Measurements on Ge3Mn5 (P63/mcm) find an ordered moment of 3.32 μB (for Mn, roughly, the larger of two Mn sites, at 5 K, by neutron diffraction, on a powder). We ran DFT (LDA) on Ge$_3$Mn$_5$ in Im$\bar{3}$m, #229 and found that its DOS near E$_F$ (about ±0.4 eV) is 1.109 states/eV per atom, its spin polarization around the Fermi energy is -14.94 % and its highest spin magnetic moment among all atomic sites is 2.193 Bohr magnetons. When a neutral vacancy on the vanadium sublattice in Al$_2$HfV in P4/mmm, #123 (32-atom host supercell) is calculated with DFT-PBEsol, the DOS near E$_F$ (about ±0.4 eV) is 0.792 states/eV per atom. We ran DFT-r2SCAN on Si on the Ga site (site 1 of 3) in Ga$_4$Pd$_3$PtSr$_2$ in P$\bar{4}$m2, #115 (sublattice concentration 1/16) and found that its DOS near E$_F$ (about ±0.4 eV) is 0.477 states/eV per atom. When Sn on the In site (next to 12 Cu, 3 Hf and 1 In) in Cu$_8$HfIn$_3$ in Cm, #8 (sublattice concentration 1/9) is calculated with r2SCAN+SOC, the DOS near E$_F$ (about ±0.4 eV) is 0.294 states/eV per atom. We ran BEEF-vdW on Al$_9$Cu$_2$Pt$_4$ in P3m1, #156 and found that its DOS near E$_F$ (about ±0.4 eV) is 0.204 states/eV per atom. When BaO$_8$RuV$_2$ in P$\bar{3}$m1, #164 is calculated with r2SCAN+D3(BJ)-ATM, the DOS near E$_F$ (about ±0.4 eV) is 0.202 states/eV per atom, the spin polarization around the Fermi energy is -97.37 % and the highest spin magnetic moment among all atomic sites is 1.215 Bohr magnetons. We ran DFT-HSE06 on Cr on the Sn site in SnTi$_3$ in Pm$\bar{3}$m, #221 (sublattice concentration 1/8) and found that its DOS near E$_F$ (about ±0.4 eV) is 0.830 states/eV per atom. We ran DFT-PBEsol on LaIr4Ge6 in I-42m and found that its DOS near E$_F$ (about ±0.4 eV) is 0.327 states/eV per atom, its VRH shear modulus G is 66.55 GPa, its Young's modulus (Voigt–Reuss–Hill average) is 175.8 GPa, its elastic tensor component C$_{11}$ is 280.2 GPa, its elastic tensor component C$_{12}$ is 95.19 GPa and its elastic tensor component C$_{13}$ is 102.5 GPa. When a neutral Cu antisite on the Pt site in AlCu$_2$Pt in I$\bar{4}$m2, #119 (32-atom host supercell) is calculated with DFT-r2SCAN, the DOS near E$_F$ (about ±0.4 eV) is 0.333 states/eV per atom. When HfN$_2$Zr in P$\bar{6}$m2, #187 is calculated with DFT (LDA), the DOS near E$_F$ (about ±0.4 eV) is 0.247 states/eV per atom. We ran SOGGA on a neutral Ga vacancy in V3GaN in Cmcm (30-atom cell) and found that its DOS near E$_F$ (about ±0.4 eV) is 0.828 states/eV per atom. We ran rMS-RPBEl on TaWGeSi3 in P4mm and found that its DOS near E$_F$ (about ±0.4 eV) is 0.234 states/eV per atom.